DFT results

formula; symmetry; case; method; remark; result; observed
ZnHfO3; R-3c, no. 167; -; MACE-MPA-0 (machine-learned potential); -; "isotropic shear modulus μ (Hill approximation) 86.80 GPa; E_VRH 225.4 GPa; elastic modulus C11 348.5 GPa; elastic modulus C12 169.2 GPa; elastic modulus C13 122.6 GPa; elastic modulus C33 219.7 GPa"; -
Zr2CN; C2/m, no. 12; -; PET-MAD-S 1.6 (machine-learned potential); -; enthalpy of formation -1.6 eV atom⁻¹; -
AsSbSe2Te; -; free-standing 2D crystal; PBE+D3(BJ); doubtful; E_vac − E_CBM 4.6 eV; -
LiCuClBr; Pm, no. 6; (1,1) superlattice; LDA; -; bulk modulus K 40 GPa; -
Mn2NiCuBi2; P-4m2, no. 115; -; SevenNet-0 (machine-learned potential); -; enthalpy of formation 0.1 eV atom⁻¹; -
GaSe; -; sheet, two layers, turned 180°, Se over a hollow; PET-OMat-S+D3(BJ) (machine-learned potential); -; interlayer binding energy Eb of the two sheets 0.283 J/m2; -
HgGeO3; R-3c, no. 167; -; MACE-MPA-0 (machine-learned potential); -; "isotropic shear modulus μ (Hill approximation) 77.16 GPa; E_VRH 200.5 GPa; elastic modulus C11 302.2 GPa; elastic modulus C12 131.3 GPa; elastic modulus C13 90.22 GPa; elastic modulus C33 278.1 GPa"; -
chromium diselenide (CrSe2); -; free-standing 2D crystal, bilayer, 180° twist, Se on top of Se; PW91; -; calculated band gap 0.0 eV; -
Ti6AlInC2; Pmma, no. 51; (2,2) superlattice; PBE; doubtful: it includes the strain energy of another functional's geometry; enthalpy of formation -0.6 eV atom⁻¹; -
platinum ditelluride (PtTe2); -; free-standing 2D crystal, bilayer, parallel stacking, Te over Te; PBE+D3(BJ); -; E_vac − E_CBM 4.2 eV; -
GeNbCSn; P3m1, no. 156; -; PBEsol; -; electronic DOS in a window of about ±0.4 eV centered on the Fermi energy 0.662 states/eV per atom; -
TiSnS2TeSe; P3m1, no. 156; (1,1) superlattice; PBE+D3(BJ); -; electronic DOS in a window of about ±0.4 eV centered on the Fermi energy 0.205 states/eV per atom; -
Fe2MnNiB4; Pm, no. 6; (1,1) superlattice; optB88-vdW; doubtful: it includes the strain energy of another functional's geometry; enthalpy of formation -0.3 eV atom⁻¹; -
zinc-blende aluminum phosphide; F-43m, no. 216; -; PBE+D3(BJ); -; "Vickers hardness (empirical model) 7.094 GPa; longitudinal sound velocity vl (polycrystalline) 7.990 km s⁻¹; vt (polycrystal) 4.453 km s⁻¹; Debye temperature from elastic constants 541.1 K"; Knoop hardness 500 kgf/mm², or 4.9 GPa (zincblende, 300 K), Debye temperature 687 K (300 K)
GaAlAsP; Pm; 3 + 3 superlattice; PBEsol; -; "mean As–neighbor distance (4 nearest neighbors) 2.441 Å; mean P–neighbor distance (4 nearest neighbors) 2.375 Å"; -
BaMg2Bi2; P-3m1, no. 164; -; PBE; -; "lattice parameter along the a axis 4.922 Å; c-axis lattice parameter 8.340 Å; volumetric mass density 5.732 g/cc; avg. NN distance rNN 3.105 Å; mean Ba–neighbor distance (6 nearest neighbors) 3.598 Å"; a = 4.86, c = 8.22 Å (diffraction), density 5.95 g/cm³ (Al2CaSi2 type, X-ray density)
TaWN2; P-6m2; -; PET-OMat-S (machine-learned potential); -; atomic volume 11 A^3/atom; -
ScSbTe3; -; free-standing 2D crystal, bilayer, 180° twist, Te on top of Te; r2SCAN+D3(BJ); -; interlayer binding energy Eb of the two sheets 0.200 J/m2; -
MoSSe; -; free-standing 2D crystal, two monolayers stacked with a 180° twist, selenium above sulfur; PBE+D3(BJ); -; calculated minimum vertical band gap 1.019 eV; -
Y2TaNbO8; P1, no. 1; (1,1) superlattice; PBE0@PBE; -; calculated band gap 5.5 eV; -
Al2TeSe; -; free-standing 2D crystal, parallel-stacked bilayer, Se on top of Te; PBE+D3(BJ); -; "lattice parameter along the a axis 3.898 Å; avg. NN distance rNN 2.549 Å; thickness between the outermost atoms 14.02 Å; interlayer separation d (center to center) 8.993 Å"; -
NbWMo2C2Si2; P3m1, no. 156; (1,1) superlattice; PET-OMat-S (machine-learned potential); -; "isotropic shear modulus μ (Hill approximation) 115.3 GPa; E_VRH 297.7 GPa; elastic modulus C11 334.7 GPa; elastic modulus C12 177.8 GPa; elastic modulus C13 170.9 GPa; elastic modulus C33 436.4 GPa"; -
Co2Ni2CuPd; P3m1, no. 156; (1,1) superlattice; r2SCAN; -; "electronic DOS in a window of about ±0.4 eV centered on the Fermi energy 0.979 states/eV per atom; spin polarization near the Fermi level -68.73 %; maximum local spin moment 2.061 Bohr magnetons"; -
HfSn3Se8; R-3m; -; MACE-MPA-0 (machine-learned potential); -; atomic volume 28 A^3/atom; -
TlGaSeTe; R3m; -; LDA; -; electronic DOS in a window of about ±0.4 eV centered on the Fermi energy 0.170 states/eV per atom; -
Ni2SSe; P-6m2, no. 187; -; PBEsol; -; enthalpy of formation -0.3 eV atom⁻¹; -
ZrTiN2; P4/mmm, no. 123; (3,3) superlattice; PBE; -; electronic DOS in a window of about ±0.4 eV centered on the Fermi energy 0.405 states/eV per atom; -
SnSTe; -; free-standing 2D crystal, parallel-stacked bilayer, Te on top of S; optB86b-vdW; doubtful; E_vac − EF 5.7 eV; -
RbLiSe; P4/nmm, no. 129; -; PBEsol; -; average electron effective mass 0.25 m_e; -
SrBaHfSnO6; P4mm; 1 + 1 superlattice; MACE-MPA-0 (machine-learned potential); -; "isotropic shear modulus μ (Hill approximation) 89.56 GPa; E_VRH 223.1 GPa; highest phonon frequency at q = 0 for the cell used in the calculation 719.7 cm⁻¹; Poisson's ratio (Voigt–Reuss–Hill average) 0.246; longitudinal sound velocity vl (polycrystalline) 6.098 km s⁻¹; vt (polycrystal) 3.541 km s⁻¹"; -
InGaS2; -; free-standing 2D crystal; PBE+D3; -; calculated band gap 1.9 eV; -
ZrTaCN; P4/mmm, no. 123; -; LDA; -; calculated band gap 0.0 eV; -